Simulation summary

| Formula | Symmetry | System | Functional | Result | expt. |
|---|---|---|---|---|---|
| La2CdS4 | Fd-3m | - | DFT-r2SCAN | ρ 4.258 g cm⁻³; avg. NN distance r_NN 2.697 Å; lattice parameter a 11.74 Å; average distance from the La site to its 6 nearest neighbors 2.890 Å | La2CdS4 (Th3P4 type, I-43d): density 5.19 g/cm³ (calculated from X-ray cell) |
| Ca2Pd3As | R-3m | - | TM | DOS within ~0.2 eV of E_F 0.459 states/eV per atom | - |
| CBr2Se4 | Pna21 | -0.75% uniaxial strain along [010] | HSE06+D3 | volume per atom 28.8 Å^3/atom | unstrained CBr2Se4 (Pna21): volume 26.82 Å³/atom (diffraction) |
| C10H8Br2Fe | P21 | at 4 GPa | rVV10 | volume per atom 9.6 Å^3/atom | C10H8Br2Fe (P21) at ambient pressure: volume 11.53 Å³/atom (100 K, diffraction) |